Calculated properties

crystal & space group & case & theory & volume [Å³/atom] & lab value \\
\hline
Ti4Al2CN & P-3m1 & - & DFT-LDA & 12.9 & - \\
NaPb3 & Pm-3m, No. 221 & - & PBE+D3(BJ) & 28.8 & volume 29.13 Å³/atom (diffraction) \\
Heusler HfPd2Al & Fm-3m, No. 225 & under 8 GPa pressure & GGA-PBEsol & 15.3 & - \\
fcc Pt & - & under 3 GPa pressure & GFN1-xTB (tight binding) & 17.0 & Pt (Fm-3m) at ambient pressure: volume 15.08 Å³/atom (diffraction) \\
GeSi3 & Fmm2 & +1% uniaxial strain along [100] & PET-OMat-S (machine-learned potential) & 22.4 & - \\
cubic KTaO3 & - & under biaxial strain of -1% in the (001) plane & r²SCAN & 12.6 & unstrained KTaO3 (Pm-3m): volume 12.69 Å³/atom (298 K, diffraction) \\
Ca4SO3 & Pm-3m, No. 221 & - & PET-OMAD-S (machine-learned potential) & 16.1 & - \\
AuCu3-type YIn3 & Pm-3m, No. 221 & under 2 GPa pressure & DFT-LDA & 22.4 & YIn3 (Pm-3m) at ambient pressure: volume 24.33 Å³/atom (diffraction) \\
Ti & Fm-3m & at 12 GPa & GFN1-xTB (tight binding) & 17.1 & Ti (P63/mmc) at ambient pressure: volume 17.64 Å³/atom (diffraction) \\
cubic K3Bi & Fm-3m & at 1 GPa & r²SCAN & 37.3 & K3Bi (P63/mmc) at ambient pressure: volume 45.17 Å³/atom (diffraction) \\
BaMg2Sb2 & P-3m1, No. 164 & under 1.5 GPa pressure & GGA-PBEsol & 30.6 & BaMg2Sb2 (P-3m1) at ambient pressure: volume 31.92 Å³/atom (diffraction) \\
rock-salt BaSe & Fm-3m, No. 225 & under biaxial strain of -1.5% in the (001) plane & GGA-PBE & 36.2 & unstrained BaSe (Fm-3m): volume 35.94 Å³/atom (diffraction) \\
Li2O & Fm-3m & - & PBE+D3 & 7.8 & volume 8.18 Å³/atom (diffraction) \\
CaTa2O6 & P-31m, No. 162 & - & PET-OMAD-S (machine-learned potential) & 13.2 & CaTa2O6 (Pnma): volume 12.41 Å³/atom (diffraction) \\
zinc-blende ZnSe & F-43m & - & revPBE+D3(BJ) & 22.4 & volume 22.55 Å³/atom (diffraction) \\
delafossite AgInO2 & R-3m & - & revPBE+D3(BJ) & 14.9 & volume 14.63 Å³/atom (diffraction) \\